Computed values

PET-OMAD-S (machine-learned potential) gives hcp Re [P63/mmc] a mean atomic volume of 14.6 Å³/atom. Experiment gives Re (P63/mmc) a volume of 14.71 Å³/atom (diffraction). BLYP predicts that a (001) slab of FeB-type zirconium monosilicide (10.6 Å film) has a N(E) within ~0.2 eV of EF of 0.684 states/eV per atom. r2SCAN meta-GGA predicts that ordered CdS0.2Se0.8 [Imm2] has a mean atomic volume of 28.1 Å³/atom. DFT (PBEsol) predicts that an aluminum-for-zinc substitution (site 1 of 5) in MgZn5S3Se3 [P3m1] (1 in 15) has a substitution energy of 1.00 eV. DFT (PBE) gives Zn3NiTiSiO8 [R3m] a net magnetization of 0.14 μB per atom. r2SCAN meta-GGA gives a neutral aluminum-on-scandium antisite (site 3 of 3) in ordered Sc0.625Al0.375N [P-6m2] (48-atom cell, from the pure elements) a formation energy of 0.63 eV. r2SCAN+rVV10 predicts that Zn substituting for Al (site 3 of 4) in Al4TeSeS2 [P3m1] (1 in 16) (remark: doubtful: the moment doesn't fit the electron count, so bands are partly filled on this k-mesh) has a total spin magnetic moment of the cell of 0.556 μ_B and a largest on-site spin moment of 0.083 μ_B. PBE+D3(BJ) predicts that a neutral O interstitial in Al2AsPO8 [P222] (24-atom cell, from the pure elements) has a formation energy of 0.90 eV. PET-MAD-S 1.6 (machine-learned potential) gives Al12Sb3PAs8 [Cm] a Hill-averaged shear modulus GH of 36.99 GPa, an E_VRH of 92.75 GPa, a max. Γ phonon freq. (computed cell) of 392.6 1/cm and an alloy formation enthalpy from the Imm2 parent compounds Al3PAs2 and Al3SbAs2 of 8.391 meV atom⁻¹. DFT (PBE) predicts that a neutral vacancy on the nickel sublattice (16-fold site) in AuBe5-type ZrNi5 (24-atom cell) has a mean outward NN displacement Δr around the defect of 0.016 Å and a maximum atomic displacement in the host lattice of 0.030 Å. EAM (force field) predicts that Fe3Ni2 intermetallic [R-3m] has a mean atomic volume of 11.6 Å³/atom. optB86b-vdW gives a (100) slab of B27 titanium monosilicide (6.5 Å film) (remark: doubtful: it includes the strain energy of another functional's geometry) a γ_surf of 2.63 J/m2. DFT (PBE) predicts that a (010) slab of tungsten diphosphide (WP2) [Cmc21] (5.6 Å film) has a N(E) within ~0.2 eV of EF of 0.755 states/eV per atom. PBE+D3(BJ) gives a sheet of In2SeS [R3m] (2 layers) an electron effective mass of 0.19 m_0. DFT-LDA predicts that Sb substituting for Sn in SnGeO4 [Pmn21] (1 in 4) (remark: doubtful: it includes the strain energy of another functional's geometry) has a substitution energy of 1.80 eV. DFT (PBEsol) predicts that a niobium-for-titanium substitution in titanium disulfide (TiS2) [I41/amd] (1 in 8) has a substitution energy of 0.75 eV. DFT (PBEsol) gives a (11-20) slab of beta-molybdenum diboride (4.5 Å film) a γ_surf of 3.34 J/m2. DFT (PBE) predicts that hexagonal gadolinium oxysulfide [P-3m1] has a lattice parameter a of 3.868 Å, a lattice parameter c of 6.691 Å, a volumetric mass density of 7.250 g/cm3, an average nearest-neighbor distance of 2.434 Å and a mean bond length at the S site for 6-fold coordination of 2.920 Å. When Gd2O2S (P-3m1) is measured, a = 3.851, c = 6.667 Å (hexagonal La2O3 type) and the density is 7.3 g/cm³ (Tb-activated phosphor). DFT-LDA gives a neutral vacancy on the oxygen sublattice in zinc-blende cadmium oxide (32-atom cell, O-rich) (remark: doubtful: it includes the strain energy of another functional's geometry) a formation energy of 2.83 eV. PBE+D3(BJ) gives α-AgF2 [Pbca] a lattice parameter a of 5.247 Å, a unit cell dimension b of 5.666 Å, a lattice parameter c of 5.777 Å, a volumetric mass density of 5.642 g/cm3, an average nearest-neighbor distance of 2.107 Å and an average layer spacing d_avg of 2.889 Å. Experiment gives AgF2 (Pbca) a = 5.568, b = 5.831, c = 5.101 Å (orthorhombic Pbca, single crystal, single-crystal X-ray diffraction, on the paper's own axes) and a density of 5.942 g/cm³ (293 K). MACE-MPA-0 (machine-learned potential) gives HfNbS4 (hafnium niobium sulfide) [P2/m] (remark: doubtful: it includes the strain energy of another functional's geometry) a formation enthalpy of -1.22 eV/atom. DFT (PBEsol) predicts that an iron-for-cobalt substitution in cobalt monoboride (CoB) [Pnma] (25% Fe) has a lattice parameter a of 5.129 Å, a unit cell dimension b of 3.026 Å, a lattice parameter c of 3.902 Å, an average bond length at the dopant site (7 nearest neighbors) of 2.105 Å and a relative change in volume per atom of 0.679 %. PET-OMat-S (machine-learned potential) gives a neutral antimony-on-indium antisite in ordered In0.5Ga0.5Sb [Cm] (36-atom cell, from the pure elements) a formation energy of 0.36 eV. DFT (PBEsol) gives MgZn4S5 [Imm2] a formation enthalpy of -0.94 eV/atom.